r2SCAN run on wurtzite AlP (P63mc), +2% biaxial strain in the (0001) plane (remark: without LO-TO splitting) finished: highest phonon wavenumber at q = 0 (without LO–TO splitting) = 425 cm⁻¹
rSCAN run on K6IrCrF12 (R-3m) finished: computed E_g = 2.9 eV
GW (G0W0@PBE) run on Mg2ZnO3 (P-3m1) finished: computed E_g = 4.9 eV
PBE run on α-GaN finished: V/N = 12 Å³ per atom [expt.: volume 11.52 Å³/atom (diffraction)]
PET-OMat-S+D3(BJ) (machine-learned potential) run on marcasite-type RuSb2 (Pnnm), +2% biaxial strain in the (001) plane finished: lowest Γ-point phonon frequency excluding acoustic modes (imaginary reported as negative) = 89.28 cm⁻¹
PBE run on Cu3FeSi4 (R3), under 7.5 GPa pressure finished: V/N = 12 Å³ per atom
HSE06@PBE run on ordered SnS1.5Se0.5 (Cm), (100)-plane biaxial strain: +0.75% finished: computed E_g^dir = 1.864 eV
PBEsol run on Ga2Al2NSb3 (P-4m2) (remark: without LO-TO splitting) finished: highest phonon wavenumber at q = 0 (without LO–TO splitting) = 352 cm⁻¹
r2SCAN run on HfTa (Cmmm) finished: DOS within ~0.2 eV of E_F = 1.506 states/eV per atom, average band velocity magnitude at E_F = 4.360 10⁵ m/s
PBE run on YIn2N3 (P-3m1), with the lattice vectors of YSc2N3 (remark: without LO-TO splitting) finished: highest phonon wavenumber at q = 0 (without LO–TO splitting) = 606 cm⁻¹
r2SCAN run on HfSSe, sheet, +2% biaxial strain in its plane finished: mean nearest-neighbour (NN) spacing = 2.594 Å, out-of-plane distance between the outermost atoms = 3.200 Å, minimum first-shell distance around Se = 2.671 Å, maximum first-shell bond length around selenium = 2.698 Å
PET-MAD-S 1.6 (machine-learned potential) run on CrSi2-type TaGe2, (10-10)-plane biaxial strain: -4.5% finished: energy difference ΔE with respect to the unstrained lattice = 82.28 meV/atom, mean in-plane stress σ_∥ (positive = tensile) = -20.32 GPa
r2SCAN run on C3Si (P3m1), +3.6% shear strain between [0001] and [1-100] finished: computed E_g = 1.5 eV
MACE-MPA-0+D3(BJ) (machine-learned potential) run on NaNbO3 (Amm2) finished: V/N = 13 Å³ per atom [expt.: NaNbO3 (Pbcm): volume 11.92 Å³/atom (diffraction)]
r2SCAN run on chalcopyrite LiInTe2 finished: electron band mass = 0.25 m_e
PET-OMat-S (machine-learned potential) run on HfZr3C4 (Pm-3m), +2.4% biaxial strain in the (110) plane finished: energy difference ΔE with respect to the unstrained lattice = 21.48 meV/atom, mean in-plane stress σ_∥ (positive = tensile) = 10.64 GPa
PET-MAD-S 1.6 (machine-learned potential) run on ordered Ta0.5Nb0.5C (P3m1) finished: heat of formation = -0.7 eV/atom
PBE run on Li2HfWO6 (C2), +0.8% uniaxial strain along [001] finished: V/N = 13 Å³ per atom
PET-OMat-S (machine-learned potential) run on CuPtNiAl3 (Amm2) finished: V/N = 13 Å³ per atom
PBE run on Ga2AlBN4 (Cm) finished: hole effective mass (harmonic mean over directions) = 0.642 m_e
PBEsol run on TiMo2Co2Si3 (Cmcm) finished: DOS within ~0.4 eV of E_F = 0.493 states/eV per atom
AM05 run on LaVO3 (R-3c) finished: computed E_g = 0.0 eV [expt.: LaVO3 (perovskite, Pnma): optical gap 1.0 eV (approximate value)]
PET-OMAD-S (machine-learned potential) run on cubic CsGeI3 finished: shear modulus (VRH average) = 12.49 GPa, Young's modulus (Voigt–Reuss–Hill average) = 30.71 GPa, C11 = 48.37 GPa, C12 = 4.13 GPa, C44 = 8.36 GPa
PBE run on AuSn3 (Fm-3m) finished: volumetric mass density = 9.174 g/cc, mean nearest-neighbour (NN) spacing = 3.192 Å, a-axis length = 7.371 Å, average distance from the Sn site to its 8 nearest neighbors = 3.192 Å
r2SCAN run on A15 V3Ge (Pm-3n), +3% [111] uniaxial strain finished: a-axis length = 4.755 Å, volumetric mass density = 6.970 g/cc, mean nearest-neighbour (NN) spacing = 2.447 Å, minimum first-shell distance around V = 2.379 Å, maximum first-shell bond length around vanadium = 2.996 Å, mean ε_trans = -1.031 % [expt.: unstrained V3Ge (beta-W type (A15), Pm-3n): a = 4.769 Å (X-ray diffraction)]
PET-OMat-S (machine-learned potential) run on YGa2 (P6/mmm) finished: V/N = 21 Å³ per atom [expt.: volume 21.05 Å³/atom (diffraction)]
PET-OMat-S (machine-learned potential) run on Mn2Fe3 (Fmmm) (remark: without LO-TO splitting) finished: highest phonon wavenumber at q = 0 (without LO–TO splitting) = 295 cm⁻¹
SevenNet-0 (machine-learned potential) run on Fe2CoNi (Pmm2), applied [001]–[010] shear of +1.2% finished: energy difference ΔE with respect to the unstrained lattice = 0.104 meV/atom, shear component of the stress tensor = 0.253 GPa
MACE-MPA-0 (machine-learned potential) run on AgAl3 (C2/m), initial space group P-1 finished: heat of formation = 0.0 eV/atom
r2SCAN run on Ba2TiSnO6 (P4/mmm), under 3 GPa pressure (remark: doubtful) finished: electron band mass = 0.73 m_e
PBEsol run on Nb6BiSb (Pm-3), -1% biaxial strain in the (001) plane finished: V/N = 18 Å³ per atom
PW91 run on Pt2In3 (P-3m1) finished: V/N = 21 Å³ per atom